Simulation summary

1. orthorhombic aluminum orthotantalate in #65: r2SCAN meta-GGA volume 10.3 Å³ per atom [lab value: AlTaO4 (C2/m): volume 11.73 Å³/atom (diffraction)]